Simulation summary

compound & symmetry & functional & mean atomic volume [Å³/atom] & observed \\
\hline
Ir-Pt-Ga compound IrPt2Ga8 & C2/m & r2SCAN meta-GGA & 16.3 & - \\
lithium iron oxide (Li6FeO6) & R-3 & r2SCAN+U & 8.8 & - \\
La-Sc-Pd compound LaScPd6 & P4/mmm & r2SCAN meta-GGA & 17.1 & - \\
Sr-Zn-Ga compound Sr2ZnGa7 & P-4m2 & r2SCAN meta-GGA & 20.6 & - \\
CsAsSe2 & Pbca & r2SCAN+rVV10 & 33.9 & volume = 34.04 Å³/atom (diffraction) \\
chromium tin fluoride (CrSn2F6) & P-1 & r2SCAN+U+rVV10 & 15.4 & - \\
Ni-Rh-Ir compound NiRh4Ir5 & P4/mmm & r2SCAN meta-GGA & 13.6 & - \\
Y-Pt-Au-Zn compound Y3Pt2AuZn3 & P-62m & r2SCAN meta-GGA & 19.8 & - \\
Fe-Al compound Fe5Al2 & R-3m & r2SCAN meta-GGA & 12.2 & - \\
lanthanum protactinium telluride (La2Pa2Te7) & Imm2 & r2SCAN+rVV10 & 32.0 & - \\
In4SnGeS8 & R3m & r2SCAN+rVV10 & 24.2 & - \\
Ti4Rh2In5 & P2/m & r2SCAN meta-GGA & 18.7 & - \\